First-principles data

According to GW (G₀W₀@PBE), ordered In<sub>0.25</sub>Ga<sub>0.75</sub>Se<sub>0.25</sub>S<sub>0.75</sub> (P3m1) has a calculated energy gap of 2.1 eV.
At the HSE06@PBE level, ordered Sn<sub>0.2</sub>Si<sub>0.8</sub>C (P3m1) ((0001)-plane biaxial strain: +1.5%) shows a calculated energy gap of 1.9 eV.
According to revTPSS, wurtzite GaAs (P6<sub>3</sub>mc) has a calculated energy gap of 0.7 eV. In the lab, GaAs (phase not stated) shows a band gap of 1.4 eV (cesiated surface).
According to PBE, AgCuNiIn (F-43m) has a calculated energy gap of 0.0 eV.
According to PBE, lead strontium hafnium oxide (PbSrHf<sub>2</sub>O<sub>6</sub>) (P4mm) (in the unit cell of PbSrTi<sub>2</sub>O<sub>6</sub>) has a calculated energy gap of 3.6 eV.
At the revPBE level, NbN (Fm-3m) (at 10 GPa) shows a calculated energy gap of 0.0 eV. As measured, NbN (δ, cubic, Fm-3m) at ambient pressure has a band gap of 0 eV (a metal, no gap).
According to HSE06@PBE, ordered In<sub>0.5</sub>Ga<sub>0.5</sub>P (P3m1) (+3% shear deformation between [11-20] and [1-100]) has a calculated energy gap of 1.3 eV. Experimentally, unstrained In0.5Ga0.5P (alloy, F-43m) has a band gap of 1.9 eV (298 K, direct, random alloy (disordered Ga/In)).
According to GW (G₀W₀@PBE), sodium indium oxide (NaInO<sub>2</sub>) (R-3m) has a calculated energy gap of 1.8 eV. Measurements on NaInO2 (rhombohedral delafossite, R-3m) find a band gap of 3.9 eV (powder, diffuse reflectance spectroscopy).
According to r2SCAN, ordered GaP<sub>0.5</sub>As<sub>0.5</sub> (P3m1) has a calculated energy gap of 1.2 eV. Experiment gives GaP0.5As0.5 (alloy, F-43m) a band gap of 2.0 eV (300 K).
At the PBE0@PBE level, Ge3HfO8 (Immm) shows a calculated energy gap of 4.1 eV.
At the HSE06 level, ordered In<sub>0.25</sub>Ga<sub>0.75</sub>Te (P3m1) shows a calculated energy gap of 0.8 eV.
At the GW (G₀W₀@PBE) level, ordered AlAs<sub>0.75</sub>Sb<sub>0.25</sub> (R3m) (P = 8 GPa) shows a calculated energy gap of 1.1 eV.
According to rSCAN, Br1 Cl1 Te1 V1 (Imm2) has a calculated energy gap of 0.0 eV.
According to PBE0@PBE, 2H-WTe<sub>2</sub> ((0001)-plane biaxial strain: -0.75%) has a calculated energy gap of 1.8 eV. In experiments on WTe2 (1T', 6-layer polytype), the band gap is 0.06 eV (quantum spin Hall monolayer on bilayer graphene/6H-SiC, scanning tunneling spectroscopy).
According to r2SCAN, CeRu2Si2 (I4/mmm, No. 139) ((001) plane strained biaxially by -1.5%) has a calculated energy gap of 0.0 eV. In the lab, unstrained CeRu2Si2 (I4/mmm) shows a band gap of 0 eV (a metal, no gap).
At the HSE06@PBE level, sphalerite (ZnS) shows a calculated energy gap of 3.4 eV. Experimentally, ZnS (F-43m) has a band gap of 3.6 eV (sphalerite, at Γ).